Calculated properties

Within r²SCAN+U, Cr<sub>3</sub>O<sub>4</sub> (I4<sub>1</sub>/amd) is found to have a B<sub>0</sub> of 171 GPa.
Within r2SCAN, Sr<sub>2</sub>HfO<sub>4</sub>(1 1 1) surface (Pbam) is found to have a valence band maximum below the vacuum level of 4.16 eV.
Zr<sub>10</sub>Rh<sub>9</sub>CuSn<sub>2</sub>Bi<sub>8</sub> (P-4) (temperature: 900, bands: hse06, carriers: electrons, doping: 19) was studied in perturbation theory (r²SCAN), where its electronic contribution to the dielectric constant as entered in AMSET equals 18.3.
Within Boltzmann equation in PET-MAD, on a structure that the potential relaxed and DFT didn't, NaCuO<sub>2</sub> (Amm2) (temperature: 300) is found to have a mean phonon thermal conductivity κ<sub>ph</sub> at 300 K from the Peierls-Boltzmann equation with a learned interatomic potential of 13.13 W/(m·K), a maximum directional lattice thermal conductivity κ<sub>lat</sub> at T = 300 K (BTE with MLIP force constants) of 29.54 W/(m·K), a lattice thermal conductivity along the least conductive direction at 300 K (BTE, machine-learned potential) of 3.87 W/(m·K), a max-to-min anisotropy ratio of the phonon thermal conductivity at 300 K from BTE calculations with a machine-learned force field of 7.64, an average lattice thermal conductivity without isotope scattering at 300 K from the Boltzmann transport equation with a machine-learned interatomic potential of 13.23 W/(m·K) and an average phonon broadening relative to mode frequency at 300 K from the BTE with a machine-learning force field of 2.45 %.
The (0001) surface of HfAl4C4 (R3m) was studied in r2SCAN, where its surface energy equals 1.18 J m⁻².
InPF<sub>6</sub> (R-3) was studied in r2SCAN, where its ΔH<sub>f</sub> equals -2.63 eV per atom.
Within r2SCAN, Cu<sub>3</sub>H<sub>2</sub>(10-17) surface (R-3c) is found to have a work function Φ of 4.67 eV.
Within r2SCAN, Co<sub>2</sub>BC (Amm2) is found to have a largest atomic magnetic moment of 1.32 μB, a magnetization of 0.00 T, an absolute value of the spin polarization at E<sub>F</sub> of 0.00 % and an energy of the lowest non-ferromagnetic order relative to the ferromagnetic state of -45 meV per magnetic atom.
Within r2SCAN, HfNb<sub>8</sub>Cd<sub>9</sub> (Amm2) is found to have a ρ of 8.88 g/cm^3, an E<sub>compound</sub> − E<sub>competing</sub> phases of 61 meV atom⁻¹, an E<sub>coh</sub> of 3.70 eV per atom and a density of states at the Fermi level of 0.82 per eV per atom.
Within r2SCAN, Al<sub>2</sub>WN<sub>4</sub> (R-3) (temperature: 300) is found to have a lattice contribution to the c-axis thermal conductivity at 300 K from Boltzmann transport theory at the r2SCAN level of 48.58 W/(m·K) and a r2SCAN-calculated κ<sub>ph</sub>/CLTE at T = 300 K of 33.79 MW/m.
Within r²SCANh, La<sub>3</sub>Ga<sub>5</sub>O<sub>12</sub> (Ia-3d) is found to have a mean atomic volume of 12.6 A^3/atom.
Within r²SCAN+rVV10, scheelite-type HfGeO<sub>4</sub> is found to have a ρ of 8.50 g/cm^3, an E<sub>compound</sub> − E<sub>competing</sub> phases of -21 meV atom⁻¹ and an E<sub>coh</sub> of 6.59 eV per atom.
rock-salt GaAs(3 1 1) surface was studied in r2SCAN (remark: perhaps lowered by a distortion), where its surface energy equals 0.21 J m⁻². As measured, GaAs (F-43m) has a surface energy of 0.76 J/m² (single crystal, (110) face, double cantilever beam).
CuP2 (P21/c) (temperature: 600, bands: hse06, carriers: holes, doping: 19) was studied in phonons at Γ and the response to a field (r²SCAN), where its zero-frequency dielectric constant ε(0) given to AMSET equals 14.9 and its effective polar phonon frequency in energy units equals 23 meV.
Within r2SCAN, orthorhombic CaTiO3 (Pnma) is found to have a mean atomic volume of 11.1 A^3/atom. When it is measured, the volume is 11.18 Å³/atom (298 K, diffraction).
Within PBEsol, TiTaN<sub>2</sub> (P6<sub>3</sub>/mmc) is found to have a calculated electronic band gap of 0.00 eV.
Ti<sub>3</sub>NbCu<sub>2</sub> (P4mm) was studied in r2SCAN, where its mean atomic volume equals 15.4 A^3/atom.
Tb<sub>2</sub>Fe<sub>17</sub>C(1 1 0) surface (C2/m) was studied in r2SCAN, where its surface energy equals 2.18 J m⁻².
BaPr<sub>2</sub>Te<sub>2</sub>F<sub>4</sub> (I4/mmm) was studied in r2SCAN, where its mean atomic volume equals 21.9 A^3/atom.
Within Ziman's formula (on r²SCAN's electron-phonon coupling, with PBEsol's spin-orbit correction), MoRe<sub>2</sub>B (Cmcm) (spin-orbit: if heavy) is found to have a temperature coefficient of the phonon-limited resistivity at 300 K (r2SCAN, with any spin-orbit correction) of 0.380 % per K.
NdBiHf<sub>2</sub>O<sub>7</sub> (Cc) was studied in r2SCAN, where its shear modulus of elasticity equals 76 GPa and its Young's modulus E equals 185 GPa.
Within r2SCAN, the (111) surface of CsHgAlSe3 (C2/c) is found to have a surface energy of 0.14 J m⁻².
Within HSE06+D3, HgB2Se2 (R-3m) is found to have a calculated electronic band gap of 0.54 eV.
Within r2SCAN, Co3IrGe3Sb6Te3 (R-3) is found to have a ρ of 7.79 g/cm^3, an E<sub>compound</sub> − E<sub>competing</sub> phases of 8 meV atom⁻¹ and an E<sub>coh</sub> of 3.64 eV per atom.